First-principles data

- O1 Sc2 (space group P6_3mc): LDA mean atomic volume 14.7 Å³/atom
- Cl4 Hg1 Pb1 Tl2 (space group C2/m): PBEsol mean atomic volume 29.5 Å³/atom
- tetragonal BTO (space group P4mm), biaxially strained by -2.4% in the (110) plane: rigid-ion Morse (force field) (remark: doubtful) mean atomic volume 12.4 Å³/atom; vs lab value: unstrained BaTiO3 (P4mm): volume 12.85 Å³/atom (diffraction)
- Al1 As3 Ga3 P1 (space group P3m1), biaxially strained by +1% in the (0001) plane: r²SCAN mean atomic volume 22.5 Å³/atom
- Ta3Si4 (space group I4/mmm): HISS+SOC mean atomic volume 14.9 Å³/atom
- Rh2 Ru1 (space group Immm): r²SCAN mean atomic volume 13.6 Å³/atom
- Bi1 Cs1 N1 (space group C2/m): PET-OMAD-S (machine-learned potential) mean atomic volume 38.3 Å³/atom
- As4 B4 In1 N1 (space group R3m): PET-MAD-S 1.6 (machine-learned potential) mean atomic volume 14.1 Å³/atom
- LaCuO2 (space group P63/mmc), -0.5% biaxial strain in the (0001) plane: r²SCAN mean atomic volume 18.0 Å³/atom; vs lab value: unstrained LaCuO2 (R-3m): volume 18.10 Å³/atom (diffraction)
- Ga3 Ti1 V2 (space group Cmmm), uniaxial [010] strain of -1.2%: PET-OMAD-S (machine-learned potential) mean atomic volume 14.0 Å³/atom
- Ca1 K2 P4 Rb2 Sr3 (space group Fmm2): r²SCAN mean atomic volume 35.7 Å³/atom
- Ag1 Au2 Zn1 (space group P4/mmm), under 8 GPa: HSE06 mean atomic volume 15.8 Å³/atom
- germanium(II) oxide (GeO) (space group Fm-3m): PBEsol mean atomic volume 13.0 Å³/atom
- Hf1 S2 Se2 Sn1 (space group P3m1): rVV10 mean atomic volume 25.0 Å³/atom
- HgSnZn2Te4 (space group I-4): PET-OMAD-S (machine-learned potential) mean atomic volume 33.3 Å³/atom
- L12 Pt3In (space group Pm-3m), uniaxial [001] strain of +2.4%: r²SCAN mean atomic volume 16.3 Å³/atom; vs lab value: unstrained Pt3In (Pm-3m): volume 15.86 Å³/atom (diffraction)